Calculated properties

Formula & Space group & Case & experiment & Theory & Remark & Result \\
\hline
GaAl4As5 & R3m & - & - & PET-OMat-S (machine-learned potential) & - & enthalpy of formation -0.5 eV atom⁻¹ \\
rhombohedral SnGe₅N₈ & No. 166 & - & - & PBE & - & hole effective mass (harmonic mean over directions) 0.827 m_0 \\
hexagonal Ti₉Nb & No. 187 & at 10 GPa & - & r2SCAN & - & density of states within about 0.2 eV of the Fermi energy 1.008 states/eV per atom \\
tetragonal MgV₂O₄ & No. 141 & +1% biaxial strain in the (001) plane & - & r2SCAN & - & magnetic moment per atom 0.0 μB/atom \\
tetragonal lanthanum lutetium oxide (LaLuO₃) & No. 140 & - & - & vdW-DF-cx & - & enthalpy of formation -3.7 eV atom⁻¹ \\
cubic barium zirconate & No. 221 & -2% biaxial strain in the (111) plane & unstrained BaZrO3 (Pm-3m): volume 14.73 Å³/atom (diffraction) & rigid-ion Morse (force field) & - & volume 14 Å3/atom \\
monoclinic InGaO₃ & No. 8 & -3.6% uniaxial strain along [010], other dimensions held & - & PET-OMat-S (machine-learned potential) & - & energy difference ΔE with respect to the unstrained lattice 12.83 meV/atom; uniaxial stress (+ tensile, − compressive) -9.116 GPa \\
tetragonal YSc₂InN₄ & No. 119 & +0.75% biaxial strain in the (001) plane & - & r2SCAN & - & lowest zone-centre optic mode frequency (negative when imaginary) 131.9 cm^-1 \\
HfZrO4 & P21 & +3% biaxial strain in the (010) plane, other dimensions held & - & PBEsol & - & computed band gap 4.0 eV \\
NbTiCo4 & F-43m & - & - & PBE & - & magnetic moment per atom 0.1 μB/atom \\
orthorhombic ScPb₂TaO₆ & No. 25 & - & - & r2SCAN & - & electron effective mass m* 0.34 m_0 \\
tetragonal MgZnO₂ & No. 123 & +3% biaxial strain in the (001) plane & Mg0.5Zn0.5O (alloy): band gap 4.5 eV (film, metastable solid solution) & HSE06@PBE & - & computed band gap 2.9 eV \\
β-tridymite silica & - & - & SiO2 (amorphous): electron mass 0.5 m_e (film, tunnelling effective mass, thermally grown thin oxide, Fowler-Nordheim tunnelling) & LAK & - & electron effective mass m* 0.61 m_0 \\
tetragonal germanium (Ge) & No. 96 & - & a = 5.93, c = 6.98 Å (γ-Ge, tetragonal, decompressed from β-Ge), density 5880 kg/m³, or 5.88 g/cm³ (γ, tP12, metastable, decompressed from high pressure) & PBE & - & unit-cell parameter a 6.014 Å; c-axis lattice parameter 7.173 Å; density ρ 5.578 g/cm3; average nearest-neighbour interatomic distance 2.523 Å; shortest Ge–neighbor distance in the first coordination shell 2.523 Å; longest Ge bond length in the first coordination shell 2.552 Å \\
ScYO3 & C2/m & - & - & PBE & doubtful & hole effective mass (harmonic mean over directions) 1.319 m_0 \\
orthorhombic BaPbSn₂O₆ & No. 38 & -1% biaxial strain in the (001) plane & - & PET-OMAD-S+D3(BJ) (machine-learned potential) & - & energy difference ΔE with respect to the unstrained lattice 2.617 meV/atom; mean in-plane stress σ∥ (positive = tensile) -3.150 GPa \\